[DFT (r2SCAN)] InAlN2 in P-6m2: unit-cell edge length a = 3.557 Å, unit-cell parameter c = 4.603 Å, crystallographic density D_x = 5.589 g/cm³, average nearest-neighbor distance = 2.054 Å, minimum pair distance r_min around In sites = 2.054 Å
[DFT (r2SCAN)] hexagonal BaTiGa₄ in P6/mmm: net magnetization = 0.3 Bohr magnetons per atom
[HSE06@PBE] MgSiAs2 in Pna21: theoretical energy gap = 2.0 eV; vs experiment: MgSiAs2 (I-42d): band gap = 1.83 eV
[SevenNet-l3i5 (machine-learned potential)] monoclinic Pt₈GeSi₇ in Pm (remark: without LO-TO splitting): highest Γ-point phonon frequency = 372 cm⁻¹
[PBE+D3(BJ)] rhombohedral AuAlI₄ in R-3m, under 0.5 GPa: relative volume change = -1.864 %
[DFT-PBEsol] trigonal In₂ScAlAs₄ in P3m1: V/N = 27 A^3/atom
[HSE06@PBE] trigonal PbCd₂ZnSe₄ in P3m1, under 4.5 GPa: theoretical min. direct gap = 1.842 eV
[rSCAN] cubic LiIrAl₂ in Fm-3m: DOS near E_F (about ±0.2 eV) = 0.371 states/eV per atom, mean Fermi speed = 8.138 10⁵ m/s
[DFT-PBE] defect chalcopyrite cadmium indium telluride: V/N = 37 A^3/atom; vs experiment: volume = 34.10 Å³/atom (diffraction)
[DFT (r2SCAN)] orthorhombic CdHgH₃F in Amm2: m_e* = 0.33 m₀
[LDA (VWN)] tetragonal GeSiS₄ in I-4, under uniaxial strain of +3% in the [001] direction: theoretical energy gap = 2.1 eV
[DFT-PBE] orthorhombic BaSrCu₂O₄ in Amm2, under uniaxial strain of +0.8% in the [100] direction: distance from copper to the furthest atom in its first coordination sphere = 2.051 Å, average transverse strain = -0.187 %
[DFT-PBEsol] orthorhombic YHf₂Zr in Pmm2, under uniaxial strain of +3.6% in the [001] direction: distance from hafnium to the furthest atom in its first coordination sphere = 3.523 Å, average transverse strain = -0.814 %
[SCAN] PbTiO3 in Pm-3m, at 20 GPa: V/N = 11 A^3/atom; vs experiment: PbTiO3 (P4mm) at ambient pressure: volume = 12.62 Å³/atom (298 K, diffraction)
[AM05] high quartz (silica): V/N = 14 A^3/atom; vs experiment: volume = 13.23 Å³/atom (diffraction)
[r2SCAN+rVV10] AlB2N3 in Cmcm (remark: doubtful): hole conductivity effective mass (directional harmonic mean) = 1.006 m₀
[DFT-PBE] double perovskite Ba₂ZnMoO₆, under 12 GPa: theoretical min. direct gap = 2.472 eV
[DFT-PBEsol] Mo6NiS8 in R-3, at 4 GPa: V/N = 16 A^3/atom
[DFT (r2SCAN)] orthorhombic Nb₂CN in Imm2: V/N = 11 A^3/atom
[DFT (r2SCAN)] face-centered cubic gold: bulk modulus B = 155 GPa; vs experiment: bulk modulus = 171 GPa
[DFT-PBEsol] CaI2 in Pnnm (remark: without LO-TO splitting): highest Γ-point phonon frequency = 194 cm⁻¹
[DFT-PBE] trigonal Ti₂HfCN₂ in P3m1: DOS near E_F (about ±0.4 eV) = 0.341 states/eV per atom
[CHGNet 0.3.0 (machine-learned potential)] tetragonal Sc₄AlN₅ in I4/mmm, under 10 GPa: V/N = 10 A^3/atom
[SevenNet-l3i5 (machine-learned potential)] trigonal WTaAl₁₀ in P312: Voigt–Reuss–Hill shear modulus = 39.06 GPa, isotropic Young's modulus in the Voigt–Reuss–Hill (VRH) scheme = 106.2 GPa, elastic modulus C11 = 173.0 GPa, elastic modulus C12 = 111.7 GPa, elastic modulus C13 = 93.35 GPa, elastic modulus C33 = 190.3 GPa
[DFT-PBEsol] W₃S₅Te, two-dimensional structure, biaxial in-plane strain ε = +0.75% (remark: doubtful): E_vac − E_CBM = 3.5 eV
[DFT (r2SCAN)] rhombohedral TaW₂N₃ in R32, (0001)-plane biaxial strain: +1%: out-of-plane strain normal to (0001) = -0.652 %
[DFT-PBEsol] trigonal GaAlAs₂ in P3m1, (0001)-plane biaxial strain: +1%: unit-cell edge length a = 4.051 Å, unit-cell parameter c = 6.571 Å, crystallographic density D_x = 4.384 g/cm³, average nearest-neighbor distance = 2.473 Å, distance from gallium to the closest atom in its first coordination shell = 2.475 Å, distance from gallium to the furthest atom in its first coordination sphere = 2.480 Å
[DFT (LDA)] cubic LiHgP in F-43m, under biaxial strain of +3% in the (111) plane, other dimensions fixed: E(ε) − E(0) = 14.65 meV atom⁻¹, average in-plane stress (tensile positive) = 4.095 GPa
[PET-MAD-S 1.6 (machine-learned potential)] orthorhombic Ba₂SnTiO₆ in Amm2, (001)-plane biaxial strain: +1%: V/N = 14 A^3/atom
[DFT-PBE] trigonal YScAl₂O₆ in P-3m1, under biaxial strain of +1% in the (10-10) plane, other dimensions fixed: theoretical energy gap = 3.7 eV
[PET-OMat-S (machine-learned potential)] rock salt cadmium oxide, under uniaxial strain of -0.8% in the [110] direction: min. optical phonon freq. at Γ (imag. as negative) = 222.5 cm⁻¹
[PET-MAD-S 1.6 (machine-learned potential)] In3Al2GaSb3As3 in Cm: θ_D^el = 242.4 K